Simulation summary

GGA-PBE gives trigonal NaLi<sub>5</sub>Sb<sub>2</sub> [P3m1, no. 156] an incompressibility of 26 GPa.

HSE06@PBE gives trigonal AgAlS<sub>2</sub> [P3m1, no. 156] (uniaxial [0001] strain of +0.75%) a calculated band gap E<sub>g</sub> of 2.86 eV. Experimentally, unstrained AgAlS2 (I-42d) has a band gap of 3.13 eV (single crystal, room-temperature gap).

GGA-PBEsol gives 3C-SiC ((001)-plane biaxial strain: -3.6%, cell clamped out of plane) (remark: doubtful) a harmonic average of the effective mass of holes over crystal directions of 0.513 m_0. When unstrained SiC (3C, F-43m) is measured, the hole mass is 0.45 m_e.

GGA-PBE predicts that shandite Ni<sub>3</sub>Sn<sub>2</sub>S<sub>2</sub> has a V/N of 16.8 Å³ per atom. Experiment gives it a volume of 16.25 Å³/atom (diffraction).

GGA-PBE gives NaCl-type YAs (remark: without LO-TO splitting) a highest phonon wavenumber at q = 0 (without LO–TO splitting) of 177 cm⁻¹.

GGA-PBEsol gives zinc-blende InP [F-43m, no. 216] an incompressibility of 66 GPa. When it is measured, the bulk modulus is 71.1 GPa (zincblende, ultrasonic).

GGA-PBEsol predicts that InAl2BN4 [P-42m] (-1% uniaxial strain along [001]) has an incompressibility of 213 GPa.

GGA-PBEsol gives AgAu3 [P-3m1] an electron-phonon resistivity at 300 K of 2.8 micro-ohm cm.

GGA-PBEsol predicts that Ca2SO [P4/mmm] has a V/N of 18.4 Å³ per atom.

PET-OMAD-S (machine-learned potential) gives CdMgSe2 [R3m] a V/N of 27.2 Å³ per atom.

DFT-LDA gives face-centered cubic Ir an electronic density of states near the Fermi level (within about 0.2 eV) of 0.881 states/eV per atom, a Fermi-surface average of v<sub>F</sub> of 8.148 10⁵ m/s, a VRH shear modulus G of 253.7 GPa, a VRH-averaged elastic modulus E of 629.4 GPa, an elastic modulus C<sub>11</sub> of 674.2 GPa and an elastic modulus C<sub>12</sub> of 268.8 GPa. As measured, it has a shear modulus of 220 GPa (298 K), a Young's modulus of 520 GPa (polycrystal, annealed), a C11 of 590 GPa (fcc) and a C12 of 242 GPa (fcc, 298 K).

GGA-PBEsol predicts that full-Heusler TiNi<sub>2</sub>Sn has an electronic density of states near the Fermi level (within about 0.2 eV) of 0.651 states/eV per atom, a Fermi-surface average of v<sub>F</sub> of 3.118 10⁵ m/s, a VRH shear modulus G of 41.51 GPa, a VRH-averaged elastic modulus E of 115.4 GPa, an elastic modulus C<sub>11</sub> of 194.4 GPa and an elastic modulus C<sub>12</sub> of 163.8 GPa.